tetragonal Y5CuGa4 [P4/mmm], (101) slab, 13.7 Å film
functional: r2SCAN
work function Φ: 3.6 eV

Ti3Co2Ga3 [P-62m], (10-10) surface, 11.4 Å film
functional: LDA
remark: doubtful: it includes the strain energy of another functional's geometry
E_surf: 2.6 J m⁻²

orthorhombic silver indium diselenide
functional: r²SCAN+rVV10
average volume per atom: 28 A^3/atom
experimental value: AgInSe2 (I-42d): volume = 27.00 Å³/atom (diffraction)

monoclinic Sb6S3Se2Te4 [Cm], two-dimensional crystal, 2 layers
functional: HSE06+D3
calculated band gap E_g: 0.8 eV

monoclinic V2MnSn3Si3 [C2]
functional: PBEsol
magnetic moment: 0.1 μB per atom

monoclinic SrZn3 [C2/m]
functional: HISS
density of states within about 0.4 eV of the Fermi energy: 0.401 states/eV per atom

tetragonal BeZnSn2As4 [I-42m], neutral Zn-on-Sn antisite, 32-atom cell, from the pure elements
functional: SCAN
remark: doubtful: it includes the strain energy of another functional's geometry
defect formation enthalpy ΔH_f: 1.1 eV

TiMo5IrAg [Pmm2], Au substituting for Ag, 1 in 4
functional: MS0
remark: doubtful: it includes the strain energy of another functional's geometry
substitution energy: -1.2 eV

hexagonal HfPdSn [P63mc], neutral Pd vacancy, 36-atom cell
functional: HSE06
density of states within about 0.4 eV of the Fermi energy: 0.180 states/eV per atom

triclinic Pd2BiO4 [P-1], Pb on the Pd site (site 3 of 4), 1 in 8
functional: HSE06
substitution energy: 0.1 eV

tetragonal MnPtCu2 [I4/mmm], (100) slab, 7.4 Å film
functional: PET-OMat-S (machine-learned potential)
E_surf: 1.7 J m⁻²

InGa3Se3S, two-dimensional crystal
functional: PBEsol
calculated largest energy gap near the Fermi level: 1.895 eV
calculated energy gap between occupied and unoccupied states: 1.895 eV

K3YCl6 [R-3]
functional: PBEsol
remark: doubtful
orientationally averaged effective hole mass (harmonic average): 1.473 m₀

tetragonal ScPd4Au3 [I4/mmm], (100) slab, 8.2 Å film
functional: HISS
density of states within about 0.2 eV of the Fermi energy: 0.150 states/eV per atom

rhombohedral Pb2CdSnSe4 [R3m], (11-20) slab, 10.5 Å film
functional: HSE06
E_surf: 0.3 J m⁻²

tetragonal MgBeSn2As4 [I-4]
functional: r2SCAN
average volume per atom: 25 A^3/atom

monoclinic TiSn2Se6 [C2/m], two-dimensional crystal, 2 layers
functional: LDA
density of states within about 0.2 eV of the Fermi energy: 0.263 states/eV per atom

monoclinic CdZn2Te3 [Cc], Tl on the Cd site, 1 in 6
functional: r²SCAN+D3(BJ)-ATM
remark: doubtful: it includes the strain energy of another functional's geometry
substitution energy: 1.4 eV

monoclinic ZrTaTiWC4 [Cm]
functional: r2SCAN
transverse elastic wave velocity in the polycrystal: 4.468 km/s
elastic-constant Debye temperature T_D: 660.0 K

tetragonal ordered SrS0.2Se0.8 [I4/mmm], (100) slab, 8.7 Å film
functional: HSE06
calculated minimum direct band gap: 2.717 eV

monoclinic KMo2O2Cl7 [C2/c], S on the Cl site (site 4 of 4), 1 in 14
functional: HSE06
calculated largest energy gap near the Fermi level: 2.517 eV
calculated energy gap between occupied and unoccupied states: 2.517 eV
total magnetization of the cell: 3 μ_B
highest spin magnetic moment among all atomic sites: 0.465 μ_B

tetragonal Sc4PtIn3 [P4/mmm], (110) slab, 6.8 Å film
functional: r2SCAN
remark: doubtful
density of states within about 0.2 eV of the Fermi energy: 0.759 states/eV per atom

LuZnSn2 [P4/nmm]
functional: vdW-DF2
density of states within about 0.2 eV of the Fermi energy: 0.422 states/eV per atom

AgTeF6 [Fm-3m]
functional: r2SCAN
unit cell dimension a: 8.601 Å

In6NPAs4 [C2], Cd substituting for In (site 3 of 3), 1 in 24
functional: PBEsol
substitution energy: 0.8 eV

cubic ZrRhZnIn [F-43m], neutral Rh vacancy, 32-atom cell
functional: HSE06
density of states within about 0.4 eV of the Fermi energy: 0.295 states/eV per atom

FeGa4In [I4/mcm]
functional: PET-OMat-S (machine-learned potential)
bulk modulus: 76 GPa

tetragonal BeZnSe2 [P-4m2], S on the Se site, 1 in 16
functional: PBEsol
substitution energy: -0.4 eV

tetragonal Sc3Pt2Au [P4/mmm], neutral Sc-on-Pt antisite, 24-atom cell
functional: r2SCAN
average outward displacement of the defect's nearest neighbors: 0.113 Å
largest host-atom relaxation distance: 0.341 Å

tetragonal MgHfBi [I4/mmm]
functional: LDA
density of states within about 0.4 eV of the Fermi energy: 0.448 states/eV per atom

tetragonal Pt2AgGa2 [P4/mbm], (100) slab, 3.7 Å film
functional: optB88-vdW
work function Φ: 5.0 eV

rhombohedral Sr2Rh3Sn [R-3m], neutral Sn-on-Rh antisite, 24-atom cell, from the pure elements
functional: PBEsol
defect formation enthalpy ΔH_f: -0.2 eV